DFT (PBEsol) predicts that Al₃NiTa₂ (space group P6₃/mmc, No. 194) (external pressure of 10 GPa) has a volume of 13.7 Å3/atom.

DFT (PBEsol) predicts that Fe₂MnMo₃W₃Nb₃ (space group Imm2, No. 44) has a volume of 14.7 Å3/atom.

DFT (PBEsol) predicts that Cu₂SrGeSi (space group I4mm, No. 107) has a volume of 17.4 Å3/atom.

DFT (r2SCAN) gives Al₄N₃P (space group P4̄3m, No. 215) (+0.75% isotropic strain within the (001) plane) a volume of 12.7 Å3/atom.

MACE-MPA-0 (machine-learned potential) predicts that Pt₃V (space group Pm3̄m, No. 221) has a volume of 15.1 Å3/atom. As measured, it has a volume of 14.49 Å³/atom (diffraction).

DFT-LDA predicts that InRh₂Cd (space group Fm3̄m, No. 225) has a volume of 15.6 Å3/atom.

DFT (PBEsol) predicts that PbIn₂I₆ (space group R3, No. 146) has a volume of 40.2 Å3/atom.

DFT (r2SCAN) gives AgAuY₂ (space group Fm3̄m, No. 225) a volume of 23.3 Å3/atom.

MS1 gives Ba4SiGeO8 (space group Pmn21) (at 16 GPa) a volume of 14.3 Å3/atom.

DFT-LDA predicts that hexagonal tungsten mononitride (space group P6̄m2, No. 187) has a volume of 9.8 Å3/atom. When WN (P-6m2) is measured, the volume is 10.23 Å³/atom (diffraction).

rVV10 predicts that SnVSSe₃ (space group Cm, No. 8) (remark: doubtful: it relaxed to a cell whose proportions differ from the given one's by over 8%) has a volume of 23.5 Å3/atom.

DFT-LDA predicts that CdZnGe2Sb4 (space group I-4) has a volume of 28.7 Å3/atom.

hybrid DFT (HSE06) predicts that Tl₃AsSe₃ (thallium arsenic selenide) (space group R3m, No. 160) (external pressure of 1.5 GPa) has a volume of 28.5 Å3/atom. As measured, Tl3AsSe3 (R3m) at ambient pressure has a volume of 28.50 Å³/atom (diffraction).

LC-ωPBE gives SrS₂ (strontium disulfide) (space group Immm, No. 71) a volume of 26.5 Å3/atom.

r²SCAN+SOC gives Al₃TaZr₅C₃ (space group Cm, No. 8) a volume of 16.7 Å3/atom.

DFT (PBEsol) predicts that SnCdTeO₆ (space group P312, No. 149) has a volume of 12.9 Å3/atom.